Calculated properties

When NiAs-type ScTe in No. 194 (biaxial ε∥ = +3%, (0001) plane) is calculated with PBEsol, the average volume per atom is 25.1 A^3/atom.
We ran PBEsol on Ca1 O2 Zn1 in No. 141 and found that its lowest zone-center optical phonon frequency (negative if imaginary) is -119.9 cm^-1.
We ran PBEsol on AuCuIn8 in C222 (remark: doubtful: the k-mesh, or the interpolation on it, may be too coarse) and found that its D(E) averaged from about 0.2 eV below to about 0.2 eV above EF is 0.362 states/eV per atom.
We ran PBE+U on Bi1 Mn2 O6 Sc1 in No. 146 and found that its lattice parameter a is 5.419 Å and its cell parameter along the c axis is 14.36 Å.
We ran PBEsol on Ga1 La1 O3 in No. 221 and found that its enthalpy of formation is -2.76 eV per atom.
We ran r2SCAN on weberite-type Na₂NiAlF₇ (remark: doubtful) and found that its CBM effective mass is 5.06 m_e.
In experiments on unstrained O1 Zn1 (P63mc), the volume is 11.80 Å³/atom (diffraction). We ran PET-OMAD-S (machine-learned potential) on O1 Zn1 (-1.5% strain applied along the [0001] axis) and found that its average volume per atom is 11.7 A^3/atom.
We ran PBEsol on L10 AuAg in No. 123 (biaxial ε∥ = -0.5%, (100) plane) and found that its average volume per atom is 16.8 A^3/atom.
When ordered AlP₀.₂₅As₀.₇₅ in No. 121 is calculated with LDA, the average volume per atom is 21.8 A^3/atom.
When Al2 Co1 Cu1 in No. 123 is calculated with LDA, the D(E) averaged from about 0.2 eV below to about 0.2 eV above EF is 0.501 states/eV per atom, the average electron speed at the Fermi level is 4.440 10⁵ m/s and the max. atomic spin moment ms is 0.000 μ_B.
We ran PBE0@PBE on ordered Ge₀.₅Si₀.₅O₂ in No. 216 and found that its calculated energy band gap is 7.01 eV.
When Mg1 O6 Zn5 in No. 115 (-0.75% strain applied along the [100] axis) is calculated with PET-OMAD-S (machine-learned potential), the average volume per atom is 11.8 A^3/atom.
When C1 Ge2 Si9 in No. 156 (biaxial ε∥ = +0.8%, (0001) plane) is calculated with PBEsol, the D(E) averaged from about 0.4 eV below to about 0.4 eV above EF is 0.086 states/eV per atom, the strain energy Es is 1.514 meV/atom and the average in-plane normal stress (+ tensile, − compressive) is 1.666 GPa.
When ordered In₀.₅Al₀.₅P₀.₇₅Sb₀.₂₅ in No. 6 is calculated with LDA, the lowest zone-center optical phonon frequency (negative if imaginary) is 22.66 cm^-1.
In the lab, YTaO4 (P2/c) shows an optical gap of 5.1 eV (at an unstated temperature, from absorption and luminescence, on a powder). We ran GW (G0W0 from PBE) on YTaO4 in P-4m2 (at 2.5 GPa) and found that its calculated energy band gap is 3.71 eV.
When Mo4Se5Te3 in Pm (-1% biaxial strain in the (001) plane) is calculated with r2SCAN+D3(BJ)-ATM (remark: without LO-TO splitting), the ω_max(Γ) is 339 cm^-1.
We ran PET-OMAD-S (machine-learned potential) on InGaSb2 in P3m1 (-3% uniaxial strain along [11-20]) (remark: without LO-TO splitting) and found that its ω_max(Γ) is 203 cm^-1.
When B2 LiMg is calculated with PET-OMAD-S (machine-learned potential) (remark: without LO-TO splitting), the ω_max(Γ) is 322 cm^-1.
Experiment gives Te1 Zn1 (F-43m) a band gap of 2.3 eV (300 K). When Te1 Zn1 is calculated with GW (G0W0 from PBE), the calculated energy band gap is 1.74 eV.
When MoPt2Si3 in Pmc21 (+3% uniaxial strain along [100]) is calculated with PBEsol, the D(E) averaged from about 0.4 eV below to about 0.4 eV above EF is 0.212 states/eV per atom, the strain energy Es is 9.167 meV/atom and the applied uniaxial stress (σ > 0 for tension) is 6.779 GPa.
When tetragonal LiYO₂ is calculated with TPSS (remark: doubtful), the harmonic average of the effective mass of holes over crystal directions is 0.929 m_e.
Experiment gives unstrained FeCo2Si (L2_1 full Heusler, Fm-3m) an ordered moment of 2.6 μB (for Fe, 300 K, XMCD at L2). We ran PBEsol on L21 FeCo₂Si (biaxial ε∥ = -1%, (001) plane) and found that its D(E) averaged from about 0.2 eV below to about 0.2 eV above EF is 0.890 states/eV per atom, its average electron speed at the Fermi level is 2.619 10⁵ m/s, its spin polarization near EF is -57.74 %, its max. atomic spin moment ms is 2.662 μ_B, its strain energy Es is 1.031 meV/atom and its average in-plane normal stress (+ tensile, − compressive) is -1.047 GPa.
When SnSiO4 in P21 is calculated with PET-MAD-S 1.6 (machine-learned potential), the average volume per atom is 18.0 A^3/atom.
When Li2 O3 Ti1 (C2/c) is measured, the volume is 8.86 Å³/atom (diffraction). When Li2 O3 Ti1 in No. 12 (39% unlike-species pairs, C2/m ordering) is calculated with PBE, the average volume per atom is 10.2 A^3/atom.